CaZnTi$_{2}$O$_{6}$ (space group P4$_{2}$mc) by r²SCANh => calculated band gap 3.33 eV
CsKI2 (space group P4/mmm) by G0W0 with spin-orbit coupling => calculated band gap 5.97 eV
B$_{4}$CN$_{2}$ (space group P4$_{2}$/mmc) by GGA-PBEsol => calculated band gap 0.00 eV
SrPb4Se5 (space group I4/m) by HSE06 => calculated band gap 1.51 eV
CuHg2GaS4 (space group I-42m) by HSE06 => calculated band gap 1.11 eV
CsAl(CN$_{2}$)$_{2}$ (space group Fdd2) by HSE06 => calculated band gap 4.99 eV
ZrBeAl (space group P$\bar{6}$m2) by r²SCAN+rVV10 => calculated band gap 0.00 eV
BaIn$_{2}$O$_{4}$ (space group P2$_{1}$/c) by HSE06 => calculated band gap 2.74 eV; vs measured: band gap 2.8 eV (monoclinic, powder, diffuse reflectance)
DyBO$_{3}$ (space group R$\bar{3}$c) by HSE06 (remark: 4f levels left out) => calculated band gap 6.92 eV
Li$_{3}$Cu$_{3}$Ta$_{2}$Te$_{8}$ (space group R3m) by r²SCAN => calculated band gap 1.56 eV
MgZrSb (space group I4/mmm) by r²SCAN => calculated band gap 0.00 eV
ZnPbP8 (space group Cmcm) by r²SCAN => calculated band gap 0.29 eV
MgMo$_{2}$O$_{4}$ (space group Fd$\bar{3}$m) by r²SCANh => calculated band gap 2.49 eV
1T'''-MoS$_{2}$ (space group P31m), start: r²SCAN by GW (G0W0 from r²SCAN) => calculated band gap 0.74 eV
NaSi$_{2}$ (space group P$\bar{3}$m1) by r²SCAN => calculated band gap 0.00 eV
CaIn$_{2}$O$_{4}$ (space group Fd$\bar{3}$m) by HSE06 => calculated band gap 3.56 eV; vs measured: CaIn2O4 (Pnma): band gap 3.2 eV (powder, approximate, RuO2-loaded photocatalyst)
HgAsP (space group Pna2$_{1}$) by HSE06 => calculated band gap 1.24 eV
Zn$_{3}$TiSn$_{2}$N$_{6}$ (space group Pmc2$_{1}$) by r²SCAN => calculated band gap 1.44 eV
Ca$_{2}$PbO$_{4}$ (space group P$\bar{6}$2m) by r²SCAN => calculated band gap 2.06 eV; vs measured: Ca2PbO4 (orthorhombic, Pbam): band gap 2.94 eV (powder)
LuB$_{3}$O$_{6}$ (space group Cc) by G0W0 with spin-orbit coupling => calculated band gap 8.44 eV
InO (space group I4/mmm) by HSE06 => calculated band gap 1.72 eV
HgCd$_{2}$BeTe$_{4}$ (space group I$\bar{4}$2m) by G0W0 with spin-orbit coupling => calculated band gap 1.48 eV
Cs$_{4}$PbSi$_{3}$ (space group P$\bar{4}$3n) by HSE06 => calculated band gap 1.97 eV
ZnGa$_{2}$GeAs$_{4}$ (space group I$\bar{4}$2m) by HSE06+D3 => calculated band gap 1.43 eV